Computed values

According to HISS, Fe2NiSn (P4/mmm) (on the lattice of Ir2NiSn) has a density of states within about 0.2 eV of the Fermi level of 0.341 states/eV per atom, a spin polarisation near the Fermi level of -29.39 % and a largest spin moment on one atom of 3.290 μB.
At the SevenNet-l3i5 (machine-learned potential) level, Rb2CuAuCl2Br4 (I4/mmm) (at 1 GPa) shows a volume of 29.8 Å³ per atom.
As measured, unstrained BiSbSe2Te (alloy, R-3m) has a band gap of 0.16 eV (300 K, onset of infrared transmittance). According to HSE06+D3(BJ), BiSbSe2Te (P3m1) (on the lattice of InSbSe2Te) has a theoretical smallest direct gap of 0.587 eV.
According to DFT (r2SCAN), Hf3IrAu2Al3 (P-62m, #189) (under 12 GPa pressure) has a lattice constant a of 6.545 Å, a lattice constant c of 4.022 Å, a density of 13.39 g/cm³, a mean distance to the nearest neighbour of 2.599 Å, a shortest distance from Au to its first shell of neighbours of 2.542 Å and a longest distance from Au to its first shell of neighbours of 2.816 Å.
According to DFT (PBEsol), Lu2InSi2 (Immm) (on the lattice of Lu2AlSi2) has a density of states within about 0.2 eV of the Fermi level of 0.363 states/eV per atom.
At the hybrid DFT (HSE06) level, ScPtPd2 (P4/mmm, #123) (remark: without LO-TO splitting) shows a highest zone-center phonon frequency of 207 cm⁻¹.
According to CHGNet 0.3.0 (machine-learned potential), TaMoAuAl5 (Pmm2) (+1% biaxial strain in the (100) plane, other dimensions held) (remark: doubtful: it relaxed to a cell whose proportions differ from the given one's by over 8%) has an energy relative to the unstrained cell of 2.429 meV/atom and a mean in-plane stress, positive in tension of 2.320 GPa.
According to GW (G0W0 from HSE06), Ag3AuZn2O8 (P-1, #2) has a theoretical band gap of 2.47 eV.
According to optB86b-vdW, thiospinel FeNi2S4 has a density of states within about 0.4 eV of the Fermi level of 0.593 states/eV per atom.
At the r²SCAN+rVV10 level, ordered Zr0.5Ti0.5Te2 (P2/m, #10) ((100) in-plane biaxial strain of +2.4%, no out-of-plane cell relaxation) shows a theoretical band gap of 0.00 eV.
At the optB88-vdW level, ordered GaTe0.25Se0.75 (P6_3mc, #186) (uniaxial strain ∥ [1-100]: +1%) shows a theoretical smallest direct gap of 0.305 eV.
At the DFT (r2SCAN) level, Ti6C3S2 (C2/m, #12) (-2% (100) biaxial strain) shows a longest distance from C to its first shell of neighbours of 2.171 Å and a strain normal to the (100) plane of 1.422 %.